- NaMnCl3 (R-3), (10-11) surface, 5.4 Å film: DFT (PBEsol) (remark: doubtful: the result may have an error that comes from the set-up or the analysis) maximum local spin moment 4.303 μ_B
- CoPO4 (cobalt(III) phosphate) (Pnma): r2SCAN meta-GGA (remark: not the ground state) maximum local spin moment 3.027 μ_B; vs lab value: ordered moment = 3.1 μB (for Co, neutron powder diffraction)
- BaH2Cu3V2O10 (C2/m): r2SCAN meta-GGA (remark: not the ground state) maximum local spin moment 0.714 μ_B
- CaPuO4 (R-3m), (11-20) facet, d_slab = 3.8 Å: r2SCAN meta-GGA maximum local spin moment 2.414 μ_B